{"compound": "cubic HfRh3", "space_group": "Pm-3m", "system": "external pressure of 15 GPa", "method": "GGA-PBEsol", "lattice constant a [Å]": 3.820, "density [g/cm3]": 14.51, "avg. NN distance r_NN [Å]": 2.701, "shortest Rh–X distance (X in the first shell) [Å]": 2.701, "longest Rh bond length in the first coordination shell [Å]": 2.701, "relative volume variation [%]": -5.190, "measured": "HfRh3 (Pm-3m) at ambient pressure: a = 3.912 Å (experimental value quoted from earlier work)"}
{"compound": "monoclinic GaNPSb", "space_group": "Pm", "system": "under uniaxial strain of +1.5% in the [001] direction", "method": "GGA-PBEsol", "V/N [A^3/atom]": 19}
{"compound": "α-quartz silicon(IV) oxide", "space_group": "P3221", "method": "GGA-PBEsol", "remark": "doubtful", "directionally averaged hole effective mass (harmonic mean) [mₑ]": 3.304}
{"compound": "Zr3Si3N8", "space_group": "R3", "method": "PET-MAD-S 1.6 (machine-learned potential)", "formation energy [eV/atom]": -1.3}
{"compound": "orthorhombic ordered Ge0.2Si0.8C", "space_group": "Imm2", "method": "GGA-PBEsol", "calculated smallest valence-to-conduction band gap at the same k-point [eV]": 1.254}
{"compound": "orthorhombic NaSH (sodium sulfhydrate)", "space_group": "Pbcm", "method": "PBE+D3(BJ)", "formation energy [eV/atom]": -0.8, "measured": "NaSH (R-3m): formation enthalpy = -56.5 kcal/mol, or -0.817 eV/atom (298 K)"}
{"compound": "Ti3SnS8", "system": "sheet", "method": "HSEsol", "valence band maximum below the vacuum level [eV]": 6.5}
{"compound": "rhombohedral Pb7S4Se3", "space_group": "R-3m", "system": "ordering with R-3m symmetry, 14% of pairs unlike", "method": "GGA-PBE", "E_rel (reference: R-3m ordering, 29% unlike pairs) [meV atom⁻¹]": 0.151}
{"compound": "orthorhombic HfO6SiTa", "space_group": "Imm2", "system": "same cell size and shape as HfTaTiO6", "method": "r²SCAN", "density of states within about 0.2 eV of the Fermi energy [states/eV per atom]": 0.097}
{"compound": "orthorhombic MnS (manganous sulfide)", "space_group": "Cmc21", "system": "under uniaxial strain of +1% in the [001] direction", "method": "SevenNet-0 (machine-learned potential)", "remark": "doubtful", "energy relative to the unstrained structure [meV atom⁻¹]": 0.286, "uniaxial stress σ (positive in tension) [GPa]": 0.422}
{"compound": "L12 Pt3Sn", "system": "external pressure of 2.5 GPa", "method": "GGA-PBE", "lowest Γ-point phonon frequency excluding acoustic modes (imaginary reported as negative) [cm^-1]": 87.36}
{"compound": "orthorhombic As2BIn3P2", "space_group": "Pmm2", "method": "r²SCAN", "V/N [A^3/atom]": 23}
{"compound": "Ca6SnGeO2", "space_group": "P4/mmm", "system": "P4/mmm order with 33% unlike pairs", "method": "r²SCAN", "remark": "doubtful: it includes the strain energy of another functional's geometry", "energy relative to the Fm-3m ordering [meV atom⁻¹]": -3.625}
{"compound": "tetragonal Al7Cd", "space_group": "P4/mmm", "method": "GGA-PBEsol", "remark": "without LO-TO splitting", "highest-frequency Γ mode without LO–TO splitting [cm^-1]": 304}
{"compound": "orthorhombic Mg2SnO4 (magnesium orthostannate)", "space_group": "Pbam", "method": "AM05", "energy difference ΔE with respect to the Imma phase [meV atom⁻¹]": 25.40}
{"compound": "cubic FeLuTe3", "space_group": "Pm-3m", "method": "AM05", "calculated bandgap [eV]": 0.0}
{"compound": "cubic CuZr", "space_group": "Pm-3m", "method": "GGA-PBEsol", "calculated bandgap [eV]": 0.0}
{"compound": "YTiSi", "space_group": "P4/nmm", "method": "r²SCAN", "remark": "doubtful: the cells may be in different spin or electronic states, so their differences needn't come from the stated change; without LO-TO splitting", "highest-frequency Γ mode without LO–TO splitting [cm^-1]": 318}
{"compound": "MnTe", "space_group": "I-4m2", "system": "at 1.5 GPa", "method": "GGA-PBEsol", "lattice constant a [Å]": 4.366, "density [g/cm3]": 5.357, "avg. NN distance r_NN [Å]": 2.640, "shortest Te–X distance (X in the first shell) [Å]": 2.640, "longest Te bond length in the first coordination shell [Å]": 2.640, "relative volume variation [%]": -3.369, "measured": "MnTe (hexagonal, P63/mmc) at ambient pressure: density = 6 g/cm³ (298 K)"}
{"compound": "brucite-type CdH2O2", "system": "under uniaxial strain of -1% in the [0001] direction", "method": "PBE+D3(BJ)", "lowest Γ-point phonon frequency excluding acoustic modes (imaginary reported as negative) [cm^-1]": 234.6, "mean high-frequency relative permittivity": 3.554, "orientationally averaged refractive index in the long-wavelength limit": 1.885, "linear birefringence (e-ray index minus o-ray index)": -0.210, "measured": "unstrained CdH2O2 (P-3m1): refractive index = 1.7 (at 589 nm, least principal value)"}
{"compound": "CuCo", "space_group": "R-3m", "system": "on the lattice of RhCo", "method": "GGA-PBEsol", "avg. Fermi velocity v_F [10⁵ m/s]": 3.175, "spin polarization around the Fermi energy [%]": -69.50, "largest atomic spin magnetic moment [Bohr magnetons]": 1.699}
{"compound": "L12 NbRu3", "space_group": "Pm-3m", "system": "at 5 GPa", "method": "GGA-PBEsol", "lattice constant a [Å]": 3.827, "density [g/cm3]": 11.74, "avg. NN distance r_NN [Å]": 2.706, "shortest Ru–X distance (X in the first shell) [Å]": 2.706, "longest Ru bond length in the first coordination shell [Å]": 2.706, "relative volume variation [%]": -1.627}
{"compound": "rhombohedral BiAlO3", "space_group": "R3c", "method": "MACE-MPA-0 (machine-learned potential)", "lowest Γ-point phonon frequency excluding acoustic modes (imaginary reported as negative) [cm^-1]": 72.61}
{"compound": "orthorhombic C5HfTa2W2", "space_group": "Imm2", "method": "GGA-PBEsol", "formation energy [eV/atom]": -0.4}
{"compound": "rhombohedral Ag2I3", "space_group": "R-3c", "method": "GGA-PBE", "density [g/cm3]": 6.014, "avg. NN distance r_NN [Å]": 2.983, "lattice constant a [Å]": 7.486, "unit-cell edge length c [Å]": 20.36, "average of the 4 shortest interatomic distances from the I site [Å]": 3.001}
{"compound": "trigonal ordered SnS0.5Se1.5", "space_group": "P-3m1", "method": "MACE-MPA-0+D3(BJ) (machine-learned potential)", "V/N [A^3/atom]": 25}
{"compound": "orthorhombic Al3As2P", "space_group": "Cmc21", "system": "under uniaxial strain of +3% in the [010] direction", "method": "GW (G0W0@PBE)", "calculated smallest valence-to-conduction band gap at the same k-point [eV]": 2.456}
{"compound": "hexagonal SiC (carborundum)", "space_group": "P-6m2", "system": "under biaxial strain of +2.4% in the (0001) plane", "method": "rev-vdW-DF2", "lattice constant a [Å]": 3.172, "unit-cell edge length c [Å]": 6.605, "density [g/cm3]": 2.314, "avg. NN distance r_NN [Å]": 1.831, "shortest C–X distance (X in the first shell) [Å]": 1.831, "longest C bond length in the first coordination shell [Å]": 1.831, "measured": "unstrained SiC (alpha, wurtzite, P63mc): density = 3.21 g/cm³ (300 K)"}
{"compound": "monoclinic ordered AlSb0.25P0.25As0.5", "space_group": "Pm", "system": "under biaxial strain of -2% in the (001) plane", "method": "PET-OMat-S (machine-learned potential)", "remark": "without LO-TO splitting", "highest-frequency Γ mode without LO–TO splitting [cm^-1]": 398}
{"compound": "rhombohedral lithium metaniobate", "space_group": "R3c", "system": "under uniaxial strain of -2% in the [1-100] direction", "method": "HSE06@PBE", "calculated bandgap [eV]": 5.5, "measured": "unstrained LiNbO3 (R3c): optical gap = 3.83 eV (optical absorption)"}
{"compound": "hexagonal CuRh", "space_group": "P-6m2", "method": "GGA-PBEsol", "remark": "doubtful", "net magnetic moment μ [μB/atom]": 0.1}
{"compound": "rhombohedral InO3Ti", "space_group": "R3c", "method": "MS2", "calculated bandgap [eV]": 0.0}